Relaxed structures from a DFT study of interstitial Ar in MgF2 (P42/mnm)

They can include metastable forms and reference structures, such as a clean host or a free molecule. Learned potentials proposed many of the starting structures, and made any amorphous part.

A periodic cell (ArF128Mg64, charge +1, atomic moments summing to 1 μB), relaxed in r2SCAN with forces of up to 0.14 eV/Å left:
193
Lattice="-9.2388 -9.2388 0 9.2388 -9.2388 0 0 -9.2388 12.1788" pbc="T T T"
F 1.4 -17.056 0.031
F -1.41 -15.239 0.007
F 3.229 -15.235 0.04
Mg -0.015 -13.849 0.004
F -3.227 -12.468 0.007
F -1.389 -10.653 0.013
Mg -4.623 -9.226 0.033
F -3.229 -7.82 0.015
F 6.011 -7.827 0.002
F -1.397 -6.011 0.014
F 3.204 -6.019 -0.001
Mg -0.003 -4.625 0.015
Mg 4.611 -4.629 0.018
F 1.389 -3.23 0.046
F -1.38 -1.402 0
Mg 0.011 -18.47 0.057
F -6.015 -10.64 0.062
Mg 2.297 -11.568 1.441
Mg -2.307 -16.154 1.513
Mg 2.307 -16.151 1.548
F -3.727 -14.78 1.529
F 0.902 -14.753 1.542
F -5.544 -12.963 1.539
F -0.902 -12.935 1.542
F 3.711 -12.942 1.517
Mg -2.326 -11.553 1.521
Mg 6.944 -11.546 1.515
F 0.899 -10.173 1.502
F -3.713 -10.146 1.545
F 5.559 -10.135 1.487
F -5.531 -8.307 1.549
F -0.925 -8.335 1.502
F 3.722 -8.305 1.488
Mg -2.316 -6.927 1.53
Mg 2.3 -6.936 1.518
F -3.714 -5.529 1.524
F 0.901 -5.542 1.533
F -0.905 -3.71 1.532
F -0.909 -17.555 1.553
Mg -6.934 -11.558 1.567
F -8.333 -10.158 1.555
F 3.271 -10.564 2.84
F -3.229 -17.093 3.005
Mg -0.015 -13.861 3.046
Mg 4.636 -13.855 3.029
F -3.232 -12.492 3.036
F 6.038 -12.466 3.026
Mg -0.023 -9.251 2.995
Mg 4.652 -9.21 2.988
F 1.389 -7.867 3.032
F -1.41 -6.019 3.048
Mg -0.002 -18.485 3.066
F 1.404 -17.093 3.051
F -1.446 -15.25 3.071
F 3.177 -15.21 3.095
Mg -4.645 -13.883 3.052
F -7.844 -12.472 3.073
F 1.456 -12.445 3.08
F -1.411 -10.665 3.055
F -6.031 -10.638 3.07
F 7.829 -10.632 3.054
Mg -4.637 -9.236 3.055
F -3.231 -7.841 3.05
F 3.203 -6.048 3.059
Mg -0.004 -4.628 3.055
Mg 2.51 -11.314 4.361
Mg -2.401 -16.258 4.535
F 3.823 -12.823 4.535
Mg -2.375 -11.574 4.546
F 0.94 -10.16 4.507
F 3.661 -8.403 4.55
F -0.918 -8.33 4.514
F 0.898 -19.395 4.585
F -0.939 -17.589 4.574
F 3.712 -17.556 4.586
Mg 2.291 -16.204 4.575
F 0.752 -14.906 4.582
F -3.756 -14.818 4.568
F 5.524 -14.774 4.563
F -5.541 -12.969 4.58
F -0.919 -12.973 4.617
F 8.321 -12.956 4.576
Mg -6.935 -11.556 4.586
Mg 6.926 -11.556 4.562
F -3.754 -10.171 4.557
F 5.464 -10.191 4.551
Mg 2.281 -6.96 4.568
Mg -2.318 -6.932 4.56
F 0.894 -5.555 4.578
Ar 1.684 -12.939 6.004
F -1.536 -10.594 6.02
Mg -0.074 -9.243 6.008
F -1.427 -19.874 6.093
F 3.213 -19.879 6.098
Mg -0.016 -18.493 6.1
F -3.289 -17.15 6.092
F 1.391 -17.093 6.101
F -1.608 -15.428 6.098
F -6.038 -15.31 6.103
F 3.202 -15.227 6.091
Mg -0.349 -14.134 6.094
Mg -4.648 -13.894 6.097
Mg 4.691 -13.872 6.093
Mg 9.232 -13.864 6.094
F -7.846 -12.471 6.095
F -3.219 -12.513 6.09
F 6.04 -12.465 6.098
F 3.175 -10.647 6.109
Mg -4.622 -9.251 6.091
Mg 4.594 -9.258 6.1
F -3.201 -7.863 6.091
F 1.377 -7.898 6.095
F -1.398 -6.046 6.093
F 0.6 -10.857 7.042
F -0.919 -22.204 7.62
Mg -2.304 -20.797 7.627
Mg 2.302 -20.794 7.606
F -3.759 -19.426 7.632
F 0.897 -19.393 7.615
F -0.94 -17.59 7.625
F 3.72 -17.557 7.606
Mg -6.959 -16.188 7.643
Mg 2.298 -16.199 7.619
Mg 6.947 -16.195 7.615
F 0.792 -14.861 7.591
F -8.332 -14.777 7.604
F -3.746 -14.811 7.624
F 5.536 -14.789 7.627
F -5.538 -12.963 7.611
F -0.938 -12.994 7.566
F 3.784 -12.886 7.63
Mg -2.33 -11.546 7.598
F -3.721 -10.16 7.616
F -0.868 -8.401 7.614
F -5.538 -17.6 7.666
Mg -2.403 -16.262 7.658
Mg 2.533 -11.375 7.835
F 1.521 -9.649 8.139
Mg 0.004 -23.108 9.139
F 1.397 -21.705 9.12
F -1.409 -19.878 9.14
F 3.217 -19.878 9.118
Mg -0.004 -18.485 9.139
Mg 4.615 -18.481 9.129
F 1.399 -17.087 9.14
F 6.042 -17.099 9.131
F -6.008 -15.264 9.141
F -1.433 -15.258 9.118
F 7.856 -15.292 9.139
F 3.19 -15.23 9.105
Mg -4.619 -13.855 9.136
Mg -0.011 -13.86 9.138
F -3.201 -12.46 9.129
F 1.442 -12.423 9.117
F -1.356 -10.641 9.113
F -3.218 -21.701 9.156
Mg -4.566 -18.461 9.207
F -3.227 -17.084 9.198
F -7.943 -16.914 9.245
Mg 4.634 -13.867 9.159
Mg -0.059 -9.152 9.257
F 3.412 -10.697 9.366
Mg 2.307 -20.791 10.626
F 0.905 -19.395 10.649
F 5.546 -19.384 10.639
F 3.718 -17.552 10.636
F 0.909 -14.755 10.647
F -0.888 -12.938 10.649
F 0.924 -23.967 10.685
F -0.921 -22.196 10.653
F 3.71 -22.188 10.653
Mg -2.303 -20.791 10.673
F -3.651 -19.35 10.722
F -5.539 -17.556 10.688
F -0.911 -17.56 10.655
F 8.29 -17.557 10.747
Mg -2.298 -16.15 10.685
Mg 2.308 -16.164 10.655
Mg 6.91 -16.155 10.669
Mg -6.908 -16.117 10.706
F -3.706 -14.761 10.66
F 5.518 -14.778 10.664
F 3.685 -12.984 10.682
Mg -2.296 -11.543 10.654
F 0.914 -10.135 10.707
Mg 2.305 -11.565 10.756
F 1.387 -21.701 12.148
F 3.223 -19.877 12.134
Mg -0.003 -18.481 12.163
Mg 4.622 -18.474 12.155
F 1.393 -17.08 12.17
Mg -4.606 -13.845 12.176
F -3.206 -12.455 12.17

A periodic cell (ArF52Mg26), relaxed in r2SCAN with forces of up to 0.14 eV/Å left:
79
Lattice="9.2388 0 -3.0447 0 4.6194 -9.1341 4.6194 9.2388 0" pbc="T T T"
F 8.259 5.508 -10.705
F 10.128 8.325 -10.653
F 8.273 10.101 -10.66
Mg 11.513 11.519 -10.663
F 10.089 12.948 -10.699
Mg 6.815 6.968 -10.599
F 3.196 7.837 -9.153
F 10.585 10.633 -9.155
F 12.422 12.47 -9.178
Mg 0.083 4.604 -9.113
Mg 4.579 4.58 -9.107
Mg 9.216 4.64 -9.142
F 5.98 5.979 -9.083
F 10.624 6.035 -9.126
F 1.359 6.064 -9.055
F 7.829 7.803 -9.12
Mg 9.207 9.211 -9.135
Mg 4.555 9.284 -9.103
F 5.944 10.688 -9.068
F 7.843 12.372 -9.126
Mg 11.526 11.523 -7.677
F 0.949 3.742 -7.571
F 5.497 3.673 -7.61
F 3.683 5.512 -7.59
F 8.341 5.573 -7.629
Mg 2.319 6.946 -7.594
Mg 6.881 6.916 -7.613
F 5.483 8.317 -7.629
F 10.154 8.319 -7.62
F 8.322 10.125 -7.609
F 12.952 10.148 -7.627
Mg 6.931 11.535 -7.592
F 3.636 10.087 -7.547
F 7.829 3.321 -6.267
F 10.696 5.936 -6.15
F 3.236 3.207 -6.09
Mg 4.605 4.62 -6.088
Mg 9.258 4.646 -6.138
F 6.008 5.984 -6.095
F 3.228 7.823 -6.07
F 7.709 7.874 -6.128
Mg 4.631 9.219 -6.087
Mg 9.205 9.175 -6.107
F 6.025 10.621 -6.085
F 10.674 10.643 -6.106
F 12.411 7.89 -6.025
F 8.718 1.259 -4.737
Mg 7.074 2.508 -4.731
F 9.801 7.923 -4.703
Mg 2.329 2.327 -4.589
F 0.895 3.691 -4.604
F 5.549 3.701 -4.589
F 10.085 3.701 -4.584
F 3.723 5.512 -4.55
F 8.279 5.459 -4.582
Mg 11.492 6.814 -4.58
Mg 2.333 6.927 -4.561
Mg 6.919 6.901 -4.579
F 5.493 8.276 -4.578
F 8.367 10.147 -4.602
Ar 11.363 9.516 -3.777
F 5.984 5.998 -3.064
Mg 4.671 9.238 -3.08
F 6.159 10.547 -3.129
F 3.15 3.24 -3.028
F 7.761 3.162 -3.036
Mg 4.63 4.548 -3.019
Mg 9.194 4.584 -3.034
F 10.606 5.97 -3.028
F 12.644 7.578 -3.005
F 7.725 7.816 -3.015
Mg 8.951 9.312 -2.932
F 5.334 1.774 -2.554
Mg 2.228 2.297 -1.512
F 3.658 5.474 -1.549
Mg 6.86 6.866 -1.5
F 5.497 8.317 -1.521
F 5.628 3.923 -1.414
F 3.419 0.747 -1.344

A periodic cell (ArF128Mg64), relaxed in r2SCAN:
193
Lattice="-9.2388 -9.2388 0 9.2388 -9.2388 0 0 -9.2388 12.1788" pbc="T T T"
F -1.401 -6.01 0.005
F -3.222 -3.227 0.005
Ar -6.927 -9.238 0.745
F -0.926 -17.578 1.547
Mg -2.312 -16.155 1.518
Mg 2.342 -16.007 1.548
F -3.704 -14.77 1.508
F 3.697 -12.965 1.518
F -0.917 -12.945 1.507
Mg -6.96 -11.708 1.544
Mg -2.309 -11.559 1.52
Mg 2.305 -11.548 1.517
Mg 6.938 -11.54 1.534
F 0.903 -10.151 1.516
F 5.517 -10.156 1.519
F -3.699 -10.137 1.546
F -0.899 -8.32 1.519
F 3.713 -8.326 1.517
Mg -2.32 -6.936 1.535
Mg 2.313 -6.928 1.517
F -3.71 -5.527 1.526
F 0.921 -5.511 1.516
F -0.911 -3.711 1.526
F 0.929 -14.678 1.556
F -5.552 -13.041 1.557
F -8.721 -10.517 1.65
F -5.137 -7.952 1.656
F -3.218 -17.076 3.045
F 1.41 -17.095 2.992
F -1.403 -15.249 3.041
F -3.222 -12.466 3.039
F 6.012 -12.471 3.04
F -6.03 -10.624 2.992
F -1.403 -10.638 3.046
F 3.22 -10.64 3.035
Mg 0 -9.237 3.043
Mg 4.618 -9.24 3.043
F 1.398 -7.837 3.035
F -1.393 -6.007 3.041
Mg -0.066 -18.522 3.072
F 3.172 -15.176 3.109
Mg -4.604 -13.89 3.055
Mg 4.626 -13.851 3.052
Mg -0.019 -13.827 3.054
F -7.795 -12.537 3.107
F 1.391 -12.44 3.053
F 7.702 -10.591 3.117
Mg -4.557 -9.193 3.073
F -3.083 -7.889 3.116
F 3.227 -6.038 3.055
Mg -0.008 -4.626 3.051
F 0.906 -19.394 4.567
F -0.903 -17.555 4.577
F 3.711 -17.56 4.568
Mg -2.306 -16.167 4.567
Mg 2.285 -16.178 4.567
F -3.701 -14.773 4.577
F 0.881 -14.782 4.564
F 5.538 -14.779 4.565
F -5.504 -12.934 4.563
F -0.92 -12.942 4.577
F 3.723 -12.931 4.573
F 8.32 -12.939 4.566
Mg 6.883 -11.566 4.59
Mg -6.907 -11.537 4.567
Mg -2.316 -11.549 4.566
Mg 2.317 -11.543 4.564
F -3.72 -10.162 4.577
F 0.915 -10.151 4.563
F 5.486 -10.163 4.583
F -0.868 -8.317 4.584
F 3.703 -8.327 4.564
Mg -2.264 -6.914 4.59
Mg 2.302 -6.936 4.564
F 0.895 -5.547 4.572
F -1.42 -19.874 6.09
Mg -0.013 -18.485 6.093
Mg 4.629 -18.469 6.093
F -3.223 -17.079 6.085
F 1.388 -17.087 6.081
F -1.402 -15.256 6.089
F 3.205 -15.267 6.081
F -6.025 -15.25 6.08
F 7.858 -15.25 6.106
Mg -4.622 -13.855 6.089
Mg -0.001 -13.859 6.089
Mg 4.61 -13.876 6.079
Mg -9.23 -13.842 6.08
F -3.221 -12.459 6.088
F 1.403 -12.465 6.081
F 6.002 -12.469 6.105
F -7.826 -12.45 6.081
F -6.009 -10.629 6.081
F -1.399 -10.636 6.083
F 3.21 -10.632 6.093
Mg 0.013 -9.248 6.089
Mg 4.606 -9.23 6.088
F -3.2 -7.844 6.09
F 1.408 -7.846 6.094
F -0.923 -22.171 7.583
Mg -2.329 -20.779 7.612
Mg 2.317 -20.773 7.603
F -3.721 -19.375 7.611
F 0.917 -19.376 7.598
F -5.541 -17.557 7.608
F -0.917 -17.57 7.613
F 3.7 -17.577 7.597
Mg -6.939 -16.156 7.6
Mg -2.312 -16.166 7.603
Mg 2.299 -16.18 7.602
Mg 6.947 -16.177 7.612
F -3.709 -14.766 7.603
F 0.909 -14.77 7.608
F 5.541 -14.786 7.583
F -8.326 -14.749 7.604
F 3.705 -12.968 7.603
F -5.533 -12.945 7.608
F -0.913 -12.948 7.602
Mg 2.319 -11.56 7.6
Mg -2.309 -11.547 7.601
F 0.92 -10.16 7.61
F -3.705 -10.144 7.613
F -0.901 -8.342 7.612
Mg -0.02 -23.049 9.101
F -3.229 -21.706 9.128
F 1.384 -21.654 9.106
F -1.384 -19.892 9.118
F 3.22 -19.871 9.129
Mg -4.632 -18.452 9.123
Mg 0.005 -18.485 9.128
Mg 4.61 -18.468 9.128
F -7.847 -17.075 9.127
F 1.396 -17.082 9.129
F 6 -17.062 9.118
F -3.234 -17.049 9.127
F -6.007 -15.265 9.116
F 3.233 -15.302 9.107
F 7.848 -15.25 9.128
F -1.397 -15.248 9.116
Mg -4.619 -13.861 9.125
Mg -0.004 -13.852 9.124
Mg 4.637 -13.906 9.1
F -3.226 -12.465 9.115
F 1.385 -12.451 9.114
F -1.389 -10.665 9.128
F 3.226 -10.64 9.128
Mg 0.01 -9.264 9.125
F 0.957 -23.868 10.573
F 3.709 -22.19 10.645
Mg -2.303 -20.794 10.642
Mg 2.304 -20.788 10.649
F 5.51 -19.395 10.637
F -3.632 -19.343 10.58
F -0.893 -17.557 10.637
F 8.249 -17.61 10.584
Mg 2.311 -16.166 10.648
Mg 6.919 -16.16 10.642
Mg -6.976 -16.101 10.621
Mg -2.281 -16.15 10.637
F 0.908 -14.763 10.645
F 3.66 -13.09 10.573
Mg -2.342 -11.564 10.637
Mg 2.354 -11.617 10.62
F -0.924 -22.18 10.652
F 0.906 -19.388 10.658
F -5.542 -17.576 10.698
F 3.708 -17.567 10.658
F -3.703 -14.766 10.653
F 5.54 -14.773 10.651
F -0.92 -12.948 10.652
F 0.921 -10.142 10.697
F 1.022 -25.915 12.042
F -5.643 -20.284 12.04
F 7.748 -19.857 12.137
Mg -4.455 -18.511 12.144
Mg 9.076 -18.445 12.147
F -3.132 -17.096 12.138
F -6.03 -15.245 12.147
F 1.407 -12.471 12.146
F -1.404 -24.495 12.166
Mg 0.009 -23.109 12.157
F -3.218 -21.698 12.166
F 1.391 -21.686 12.175
F -1.419 -19.864 12.177
F 3.22 -19.883 12.173
Mg -0.002 -18.472 12.174
Mg 4.618 -18.483 12.174
F 1.396 -17.07 12.173
F 6.036 -17.091 12.176
F 3.227 -15.27 12.174
Mg -4.611 -13.854 12.174
Mg -0.012 -13.86 12.173
Mg 4.61 -13.848 12.158

A periodic cell (ArF128Mg64, charge +2, atomic moments summing to 2 μB), relaxed in r2SCAN:
193
Lattice="-9.2388 -9.2388 0 9.2388 -9.2388 0 0 -9.2388 12.1788" pbc="T T T"
F 1.382 -17.056 0.001
F -1.467 -15.185 0.001
F 3.096 -15.193 0
Mg -0.038 -13.807 0.001
Mg 4.599 -13.848 0.002
F -3.135 -12.454 0
F 1.4 -12.454 0.001
Mg -4.579 -11.199 0
F -6.307 -10.558 0.001
F -1.399 -10.595 0.001
F 3.203 -10.619 0.001
F 7.812 -10.629 0.001
Mg 0.058 -9.22 0.001
Mg 4.611 -9.222 0.001
Mg 9.187 -9.213 0.001
F -2.611 -8.074 0
F 1.439 -7.836 0.001
F 5.995 -7.784 0.001
F -1.431 -5.954 0.002
F 3.173 -5.971 0.001
Mg 4.666 -4.791 0.001
Mg -0.018 -4.61 0.001
F -3.207 -3.262 0.001
F 1.385 -3.255 0
F -5.381 -12.699 1.33
F -0.918 -17.522 1.52
Mg -2.314 -16.151 1.537
F 0.809 -14.728 1.522
F 3.72 -12.95 1.52
F -0.882 -12.908 1.542
Mg 2.317 -11.546 1.525
Mg 6.909 -11.548 1.518
F -3.776 -10.323 1.53
F 0.893 -10.162 1.534
F -8.427 -10.136 1.548
F 5.513 -10.148 1.509
F 3.721 -8.286 1.519
Mg 2.299 -6.919 1.534
F -3.758 -5.643 1.482
F 0.868 -5.544 1.524
F -0.895 -3.69 1.534
Mg 2.151 -16.057 1.552
F -3.727 -14.742 1.564
Mg -7.106 -11.537 1.569
Mg -2.151 -11.498 1.611
F -0.788 -8.256 1.56
Mg -2.197 -6.867 1.591
F -5.911 -8.361 1.956
F -3.214 -17.07 3.043
F 3.148 -15.208 3.04
Mg 4.606 -13.87 3.041
F 1.404 -12.458 3.045
F 6.026 -12.501 3.022
F -6.036 -10.697 3.037
F 3.209 -10.62 3.037
F 7.795 -10.627 3.037
Mg 4.618 -9.229 3.031
F -3.209 -7.898 2.978
F 3.203 -5.913 3.002
Mg -0.076 -18.468 3.065
F 1.309 -17.028 3.087
F -1.421 -15.223 3.054
Mg -4.59 -13.805 3.081
Mg -0.011 -13.836 3.085
F -7.825 -12.506 3.068
F -3.168 -12.437 3.051
F -1.384 -10.57 3.108
Mg -4.603 -9.32 3.115
Mg 0.063 -9.219 3.087
F 1.442 -7.824 3.059
F -1.421 -5.987 3.105
Mg -0.01 -4.619 3.067
F 0.903 -19.382 4.54
F 5.493 -14.81 4.545
Mg 6.914 -11.552 4.55
F 5.51 -10.16 4.545
F 3.725 -8.289 4.543
F 3.717 -17.571 4.589
F -0.921 -17.543 4.581
Mg -2.324 -16.151 4.573
Mg 2.323 -16.151 4.598
F -3.72 -14.754 4.574
F 0.897 -14.77 4.58
F -5.507 -12.913 4.572
F -0.905 -12.924 4.585
F 3.723 -12.935 4.558
F 8.338 -12.925 4.565
Mg -6.944 -11.55 4.602
Mg -2.29 -11.538 4.625
Mg 2.318 -11.548 4.562
F -3.71 -10.173 4.611
F 0.922 -10.147 4.591
F -0.899 -8.308 4.572
Mg -2.333 -6.952 4.59
Mg 2.33 -6.893 4.562
F 0.904 -5.532 4.569
Mg 4.608 -9.235 6.049
F -1.398 -19.856 6.056
F 3.212 -19.867 6.098
Mg 0.012 -18.465 6.082
Mg 4.607 -18.475 6.131
F -3.225 -17.09 6.083
F 1.418 -17.07 6.101
F 6.009 -17.088 6.098
F -6.017 -15.231 6.082
F -1.426 -15.241 6.095
F 3.221 -15.228 6.099
F 7.812 -15.241 6.086
Mg -4.613 -13.85 6.109
Mg -0.009 -13.858 6.101
Mg 9.229 -13.858 6.08
Mg 4.625 -13.847 6.074
F -7.833 -12.47 6.101
F -3.208 -12.471 6.112
F 1.403 -12.466 6.08
F 6.032 -12.47 6.069
F -1.402 -10.617 6.126
F 3.209 -10.623 6.083
Mg 0.008 -9.225 6.098
F 1.417 -7.833 6.079
F -0.904 -22.162 7.596
Mg -2.289 -20.776 7.557
Mg 2.319 -20.79 7.62
F -3.708 -19.41 7.569
F 0.926 -19.387 7.589
F -5.519 -17.568 7.592
F -0.894 -17.546 7.609
F 3.723 -17.53 7.638
Mg -6.918 -16.152 7.583
Mg -2.33 -16.193 7.592
Mg 2.332 -16.129 7.619
Mg 6.912 -16.15 7.609
F -8.342 -14.771 7.601
F -3.743 -14.813 7.636
F 0.904 -14.769 7.612
F 5.517 -14.752 7.609
F -5.515 -12.94 7.625
F -0.902 -12.925 7.616
F 3.73 -12.908 7.609
Mg -2.327 -11.553 7.632
Mg 2.293 -11.546 7.579
F -3.73 -10.161 7.635
F 0.899 -10.141 7.64
F -0.925 -8.305 7.599
Mg -0.012 -23.076 9.096
F -3.167 -21.674 9.129
F 1.404 -21.699 9.137
F 3.209 -19.861 9.145
F -1.382 -19.807 9.072
Mg -4.601 -18.558 9.065
Mg 0.067 -18.458 9.094
Mg 4.617 -18.468 9.15
F 1.443 -17.063 9.121
F 6.023 -17.07 9.137
F -7.934 -17.025 9.092
F -6.089 -15.211 9.141
F -1.421 -15.224 9.076
F 7.817 -15.223 9.127
Mg -4.632 -13.874 9.141
Mg -0.011 -13.857 9.114
Mg 4.645 -13.8 9.102
F 1.412 -12.503 9.113
F 3.202 -10.694 9.143
F -1.445 -10.627 9.145
Mg -0.08 -9.226 9.116
F -3.207 -17.138 9.204
F 3.2 -15.149 9.179
F -3.212 -12.504 9.159
F -5.914 -17.603 10.222
F -0.882 -22.146 10.639
Mg -2.149 -20.736 10.569
F 0.895 -19.401 10.648
F -0.786 -17.494 10.62
Mg 2.299 -16.158 10.648
Mg -7.089 -16.059 10.627
Mg -2.196 -16.106 10.59
Mg 6.923 -16.15 10.642
F 5.512 -14.74 10.617
F -0.896 -12.929 10.647
Mg 2.132 -11.533 10.611
F 0.811 -10.133 10.632
F 0.809 -23.968 10.659
F 3.721 -22.191 10.661
Mg 2.318 -20.786 10.656
F -3.775 -19.56 10.651
F 5.513 -19.388 10.671
F 3.72 -17.525 10.662
F 8.319 -17.522 10.663
F -3.758 -14.883 10.7
F 0.866 -14.784 10.656
Mg -2.331 -11.549 10.663
F 3.858 -12.697 10.844
Ar -4.762 -17.445 12.175

A periodic cell (ArF128Mg64), relaxed in r2SCAN with forces of up to 0.10 eV/Å left:
193
Lattice="-9.2388 -9.2388 0 9.2388 -9.2388 0 0 -9.2388 12.1788" pbc="T T T"
Mg -4.607 -13.871 0.01
Mg -0.015 -13.794 0.035
F 1.38 -12.389 0.038
F -1.384 -10.64 0.001
Mg 9.227 -9.267 0.042
Mg -4.637 -9.212 0
F 5.955 -7.779 0.038
F -6.005 -6.037 0.031
F -1.396 -6.018 0.007
Mg -4.622 -4.636 0.007
Mg 0 -4.622 0.002
F -3.229 -3.245 0.012
F 1.389 -3.217 0.005
F -1.373 -1.476 0.023
F 1.38 -17.084 0.07
F -0.919 -17.586 1.549
Mg -2.29 -16.159 1.519
F -3.684 -14.752 1.528
F 0.923 -14.735 1.534
F -5.525 -12.946 1.515
F 3.712 -12.949 1.524
Mg -6.923 -11.554 1.524
Mg 6.931 -11.568 1.532
Mg -2.318 -11.526 1.515
Mg 2.332 -11.526 1.531
F -8.327 -10.167 1.539
F -3.72 -10.135 1.512
F 0.928 -10.13 1.528
F 5.548 -10.149 1.512
F -5.532 -8.316 1.53
F -0.907 -8.329 1.51
F 3.705 -8.341 1.524
Mg -2.308 -6.934 1.524
Mg 2.316 -6.934 1.497
F -3.707 -5.538 1.529
F 0.919 -5.534 1.514
F -0.91 -3.729 1.53
Mg 2.303 -16.156 1.553
F -0.916 -12.919 1.551
F -3.197 -17.066 3.041
F -1.372 -15.239 3.024
Mg -4.609 -13.852 3.033
Mg 4.625 -13.862 3.045
F -7.826 -12.469 3.047
F 6.029 -12.474 3.046
F -3.218 -12.447 3.026
F -6.027 -10.626 3.034
F -1.406 -10.618 3.035
F 3.246 -10.626 3.049
Mg -4.627 -9.231 3.043
Mg 0.003 -9.236 3.034
Mg 4.649 -9.23 3.026
F -3.212 -7.846 3.048
F 1.402 -7.84 3.014
F -1.391 -6.025 3.042
F 3.232 -6.015 3.009
Mg 0.01 -4.627 3.039
Mg 0.014 -18.491 3.056
F 1.411 -17.088 3.055
F 3.221 -15.252 3.066
Mg 0.021 -13.832 3.054
F 1.424 -12.441 3.053
F 7.849 -10.65 3.05
Mg -2.25 -16.144 4.54
F -3.666 -14.749 4.543
F -5.486 -12.903 4.54
Mg -2.323 -11.542 4.541
F -3.735 -10.157 4.548
F 5.54 -10.174 4.539
F 3.739 -8.318 4.545
Mg 2.314 -6.936 4.501
F 0.92 -19.397 4.577
F -0.861 -17.554 4.554
F 3.712 -17.566 4.573
Mg 2.307 -16.176 4.577
F 0.898 -14.789 4.559
F 5.544 -14.779 4.561
F 8.338 -12.956 4.565
F -0.901 -12.929 4.569
F 3.752 -12.927 4.567
Mg 6.942 -11.564 4.565
Mg -6.916 -11.543 4.563
Mg 2.346 -11.531 4.57
F 0.927 -10.145 4.555
F -0.882 -8.316 4.562
Mg -2.295 -6.936 4.565
F 0.907 -5.542 4.555
F -5.994 -15.142 5.915
Mg -4.531 -18.456 6.04
F -3.069 -17.13 6.003
F 1.477 -12.552 6.021
F -1.501 -10.581 6.031
F -1.389 -19.886 6.087
Mg 0.006 -18.477 6.091
F 1.407 -17.083 6.098
F 3.234 -15.272 6.083
F -1.387 -15.238 6.092
Mg -9.23 -13.852 6.082
Mg 0.011 -13.86 6.082
Mg 4.638 -13.879 6.078
Mg -4.565 -13.813 6.054
F -7.824 -12.462 6.079
F -3.196 -12.45 6.086
F 6.039 -12.473 6.092
F -6.009 -10.646 6.096
Mg -0.018 -9.278 6.072
Mg -4.608 -9.244 6.087
F -3.203 -7.845 6.09
F 1.453 -7.809 6.074
F -1.384 -6.02 6.092
F 3.208 -10.59 6.151
F -5.113 -17.214 7.439
Mg -6.752 -15.948 7.453
F 0.614 -10.532 7.454
F -0.89 -22.205 7.624
Mg -2.288 -20.807 7.612
Mg 2.314 -20.79 7.611
F -3.683 -19.384 7.586
F 0.915 -19.392 7.61
F -0.893 -17.563 7.612
F 3.721 -17.572 7.612
Mg -2.315 -16.182 7.59
Mg 2.321 -16.172 7.61
Mg 6.937 -16.156 7.61
F -3.725 -14.779 7.593
F 0.92 -14.768 7.611
F 5.535 -14.775 7.616
F -8.279 -14.75 7.59
F -5.543 -12.991 7.602
F -0.903 -12.954 7.603
F 3.705 -13.009 7.583
Mg 2.277 -11.672 7.594
Mg -2.284 -11.541 7.601
F -3.713 -10.163 7.611
F -0.888 -8.339 7.603
Ar 2.163 -8.946 8.418
F -3.221 -21.688 9.135
F 1.395 -21.689 9.119
F -1.403 -19.868 9.13
F 3.231 -19.892 9.136
Mg -4.495 -18.499 9.14
Mg 0.01 -18.474 9.132
Mg 4.629 -18.49 9.133
F 1.41 -17.078 9.13
F 6.045 -17.096 9.123
F -6.063 -15.292 9.147
F -1.405 -15.257 9.119
F 3.226 -15.26 9.13
Mg -4.617 -13.87 9.136
Mg -0.008 -13.873 9.13
Mg 4.616 -13.847 9.139
F -3.224 -12.477 9.121
Mg 0.026 -23.131 9.165
F -3.145 -17.099 9.163
F 7.805 -15.238 9.151
F 1.408 -12.494 9.165
F 3.447 -10.896 9.175
F -1.473 -10.634 9.166
Mg -0.239 -9.15 9.266
F -8.488 -16.692 9.622
F 0.918 -19.388 10.646
F -5.552 -17.566 10.622
F 3.716 -17.572 10.643
Mg 2.319 -16.169 10.649
F 0.887 -10.136 10.636
F -0.922 -22.177 10.656
F 3.7 -22.21 10.658
Mg -2.3 -20.787 10.659
Mg 2.305 -20.799 10.659
F -3.67 -19.364 10.695
F 5.517 -19.403 10.67
F -0.889 -17.562 10.663
Mg -2.283 -16.161 10.665
Mg 6.896 -16.154 10.68
Mg -7.017 -16.105 10.729
F -3.714 -14.783 10.65
F 0.906 -14.777 10.659
F 5.527 -14.76 10.655
F -0.921 -12.965 10.652
F 3.69 -13.007 10.697
Mg -2.338 -11.577 10.675
Mg 2.322 -11.582 10.67
F 1.024 -23.778 10.759
F 8.073 -17.712 10.837
F -1.379 -24.489 12.174
F -3.22 -21.691 12.177
F -6.029 -19.866 12.171
F 3.236 -19.874 12.171
Mg 0.016 -18.483 12.175
Mg 4.624 -18.47 12.177
F -3.227 -17.063 12.176
F 1.412 -17.086 12.165
F 3.236 -15.274 12.176
